Simulation summary

1. EuCu4Sn2 (#140): HISS calculated energy band gap 0.00 eV
2. SnBiSe3 (R-3), +1.6% biaxial strain in the (0001) plane, other dimensions held: r2SCAN+rVV10 calculated energy band gap 0.30 eV
3. La4AgZn2Al (#12), C2/m atomic arrangement: HSE12s calculated energy band gap 0.00 eV
4. ZrNbPt12Sb2 (#139): HSE06 hybrid DFT calculated energy band gap 0.00 eV
5. CaSrP2Te3Se3 (#1): M06-SX calculated energy band gap 2.85 eV
6. Na2TlNbO4 (#121), -1% equibiaxial strain in (110): DD-RSH-CAM calculated energy band gap 5.66 eV
7. HfTaNb2O8 (#12): PBEsol+DMFT calculated energy band gap 0.00 eV
8. Mn2Cr3AlS8 (#166): HISS calculated energy band gap 2.38 eV
9. Mo2Se3Te (#2), P-1 ordering, 46% unlike pairs: r2SCAN meta-GGA calculated energy band gap 0.00 eV; vs experiment: Mo2Se3Te (alloy, P63/mmc): optical gap 1.42 eV (1 layer, photoluminescence peak)
10. Sc4Ru3Pd (Cmmm): r2SCAN meta-GGA calculated energy band gap 0.00 eV
11. PdAu2 (#12): SG4 calculated energy band gap 0.00 eV
12. RbFeO6I (#149), pressure: 5 GPa: M08-SO calculated energy band gap 6.24 eV
13. C6H4F4Br2N2 (#2): HSE06+D3 calculated energy band gap 4.78 eV
14. AcLaTl2Te3Se (C2/m), +0.5% biaxial strain in the (001) plane: DFT (PBEsol) calculated energy band gap 1.06 eV
15. CaAlCl6 (Fm-3m): DFT-LDA calculated energy band gap 0.00 eV
16. Sn2SeTe, sheet, -1.2% biaxial strain in its plane: HSE12 calculated energy band gap 0.71 eV